Computed values

## vacancy-ordered double perovskite PtCs2I6, Ga_Pt defect, 1 in 4
DFT (PBEsol) results
computed maximum bandgap in the neighbourhood of the Fermi energy: 0.321 eV
computed energy gap between occupied and unoccupied states: 0.000 eV
expt.: undoped PtCs2I6 (Fm-3m): band gap 1.3 eV (powder, experimental gap)

## Sn4S5Se3 (Cm, No. 8), S_Se⁰ defect (site 2 of 2), 24-atom cell
PBE0@PBE results
computed maximum bandgap in the neighbourhood of the Fermi energy: 2.034 eV
computed energy gap between occupied and unoccupied states: 2.034 eV
expt.: undoped SnS1.25Se0.75 (alloy, P-3m1): optical gap 1.71 eV (300 K, piezoreflectance)

## La2Si2O7 (P21/m, No. 11), Cl_O defect (site 4 of 5), 1 in 28
DFT (PBEsol) results
computed maximum bandgap in the neighbourhood of the Fermi energy: 4.401 eV
computed energy gap between occupied and unoccupied states: 0.052 eV

## Y2La2N3F3 (Pm, No. 6), Sr_La defect (next to 4 F and 3 N), 25% Sr
HSE06 hybrid DFT results
computed maximum bandgap in the neighbourhood of the Fermi energy: 1.716 eV
computed energy gap between occupied and unoccupied states: 0.000 eV

## Sn2ZrS5Se (P3m1, No. 156)
PBE+D3(BJ) results
computed maximum bandgap in the neighbourhood of the Fermi energy: 0.573 eV
computed energy gap between occupied and unoccupied states: 0.573 eV

## SnSi3Ge4 (P-43m, No. 215)
DFT (PBE) results
computed maximum bandgap in the neighbourhood of the Fermi energy: 0.255 eV
computed energy gap between occupied and unoccupied states: 0.255 eV

## Al2GaInO6 (Cm, No. 8), V_O⁰ defect (next to 2 Al and 1 Ga), 30-atom cell
HSE06@PBE results
computed maximum bandgap in the neighbourhood of the Fermi energy: 2.901 eV
computed energy gap between occupied and unoccupied states: 2.901 eV

## InAl5N6 (Cm), neutral Al vacancy (site 3 of 5), 24-atom cell
DFT (PBE) results
computed maximum bandgap in the neighbourhood of the Fermi energy: 1.419 eV
computed energy gap between occupied and unoccupied states: 0.000 eV

## SnGeO4 (Pmn21), neutral Sn-on-Ge antisite, 24-atom cell
DFT (PBEsol) results
computed maximum bandgap in the neighbourhood of the Fermi energy: 1.282 eV
computed energy gap between occupied and unoccupied states: 1.282 eV

## AlGa3In2N6 (P3m1, No. 156), V_N⁰ defect (site 1 of 6), 48-atom cell
HSE06 hybrid DFT results
computed maximum bandgap in the neighbourhood of the Fermi energy: 1.144 eV
computed energy gap between occupied and unoccupied states: 0.000 eV
largest local magnetic moment (spin contribution): 0.029 μ_B

## GaIn2P3 (P3m1, No. 156), In_Ga⁰ defect, 24-atom cell
DFT (PBE) results
computed maximum bandgap in the neighbourhood of the Fermi energy: 0.751 eV
computed energy gap between occupied and unoccupied states: 0.751 eV

## cubic BiLi3 (Fm-3m, No. 225), In_Li defect (next to 4 Bi and 4 Li), 2.08% In
HSEsol results
computed maximum bandgap in the neighbourhood of the Fermi energy: 0.378 eV
net spin magnetisation per cell: 0.000 μ_B
largest local magnetic moment (spin contribution): 0.000 μ_B
expt.: undoped BiLi3 (Fm-3m): band gap 0.7 eV (thermal gap)

## Ga3PAs2 (P3m1), Se substituting for P, under +0.5% of biaxial strain in the (0001) plane ({111} on the underlying cubic axes), 1 in 4
r2SCAN meta-GGA results
computed maximum bandgap in the neighbourhood of the Fermi energy: 0.756 eV
computed energy gap between occupied and unoccupied states: 0.000 eV

## Bi2Sb2Se3Te3, sheet
HSE06@PBE results
computed maximum bandgap in the neighbourhood of the Fermi energy: 1.117 eV
computed energy gap between occupied and unoccupied states: 1.117 eV

## O3-ScNaO2, V_O⁰ defect, 28-atom cell
rev-vdW-DF2 results
computed maximum bandgap in the neighbourhood of the Fermi energy: 2.915 eV
computed energy gap between occupied and unoccupied states: 0.852 eV

## Sn2S3Se (P3m1, No. 156)
r2SCAN+D3(BJ) results
computed maximum bandgap in the neighbourhood of the Fermi energy: 0.896 eV
computed energy gap between occupied and unoccupied states: 0.896 eV

## Ga2CdO4 spinel
DFT (PBEsol) results
computed maximum bandgap in the neighbourhood of the Fermi energy: 1.712 eV
computed energy gap between occupied and unoccupied states: 1.712 eV
expt.: band gap 3.5 eV (powder, diffuse reflectance)

## RbKCl2 (P4/mmm)
r2SCAN meta-GGA results
computed maximum bandgap in the neighbourhood of the Fermi energy: 5.865 eV
computed energy gap between occupied and unoccupied states: 5.865 eV

## tausonite (TiSrO3), vanadium at the Ti position, 1 in 8
DFT (PBE) results
remark: doubtful
computed maximum bandgap in the neighbourhood of the Fermi energy: 1.382 eV
expt.: undoped TiSrO3 (cubic perovskite, Pm-3m): band gap 3.25 eV

## Ag10SbPS8 (Cm, No. 8)
r2SCAN meta-GGA results
computed maximum bandgap in the neighbourhood of the Fermi energy: 1.109 eV
computed energy gap between occupied and unoccupied states: 1.109 eV

## GaAl2P2As (P3m1, No. 156)
PBE+D3(BJ) results
computed maximum bandgap in the neighbourhood of the Fermi energy: 1.238 eV
computed energy gap between occupied and unoccupied states: 1.238 eV

## Cs2FI (P4/mbm), Te substituting for I, 1 in 8
HSE06@PBE results
computed maximum bandgap in the neighbourhood of the Fermi energy: 2.080 eV
computed energy gap between occupied and unoccupied states: 1.571 eV
net spin magnetisation per cell: 1 μ_B
largest local magnetic moment (spin contribution): 0.316 μ_B

## Ge3SSeTe (Cm, No. 8)
HSE06@PBE results
computed maximum bandgap in the neighbourhood of the Fermi energy: 0.607 eV
computed energy gap between occupied and unoccupied states: 0.607 eV

## AlN, under -0.5% of biaxial strain in the (0001) plane
LAK results
computed maximum bandgap in the neighbourhood of the Fermi energy: 5.464 eV
computed energy gap between occupied and unoccupied states: 5.464 eV
expt.: unstrained AlN (wurtzite, P63mc): band gap 6.28 eV (300 K)

## α-quartz SiO2 (P3221, No. 154)
PBE+D3 results
computed maximum bandgap in the neighbourhood of the Fermi energy: 5.915 eV
computed energy gap between occupied and unoccupied states: 5.915 eV
expt.: band gap 8.9 eV (hexagonal, direct)

## Y3Sc4N7 (C2/m, No. 12), Mn_Sc defect (site 1 of 2), 1 in 12
HSE06 hybrid DFT results
computed maximum bandgap in the neighbourhood of the Fermi energy: 0.250 eV
computed energy gap between occupied and unoccupied states: 0.250 eV
net spin magnetisation per cell: 4 μ_B
largest local magnetic moment (spin contribution): 3.779 μ_B

## CdAs2O6 (P-31m, No. 162), O_i⁰ defect, 27-atom cell
HSE06 hybrid DFT results
computed maximum bandgap in the neighbourhood of the Fermi energy: 3.051 eV
computed energy gap between occupied and unoccupied states: 3.051 eV

## GaScYN3 (P3m1, No. 156), Cd_Ga defect, 1 in 4
HSE06 hybrid DFT results
computed maximum bandgap in the neighbourhood of the Fermi energy: 1.712 eV
computed energy gap between occupied and unoccupied states: 0.000 eV

## Al2O3 (R-3, No. 148)
HSE06 hybrid DFT results
computed maximum bandgap in the neighbourhood of the Fermi energy: 7.905 eV
computed energy gap between occupied and unoccupied states: 7.905 eV
expt.: Al2O3 (α, R-3c): band gap 8.8 eV (300 K)

## PtSSe, 2D slab
DFT (PBEsol) results
computed maximum bandgap in the neighbourhood of the Fermi energy: 1.511 eV
computed energy gap between occupied and unoccupied states: 1.511 eV

## LaBa2SbO6 (R-3, No. 148), Sb_La⁰ defect, 40-atom cell
DFT-LDA results
computed maximum bandgap in the neighbourhood of the Fermi energy: 2.375 eV
computed energy gap between occupied and unoccupied states: 2.375 eV

## Ti2SrBaO6 (Amm2, No. 38), F_O defect (site 2 of 4), 16.7% F
DFT-LDA results
computed maximum bandgap in the neighbourhood of the Fermi energy: 2.035 eV
computed energy gap between occupied and unoccupied states: 0.000 eV
expt.: Ba0.5Sr0.5TiO3 (alloy, Pm-3m): optical gap 3.05 eV (film, spin-coated at 5500 rpm on Si(100), annealed 850 C, reflectance Tauc plot)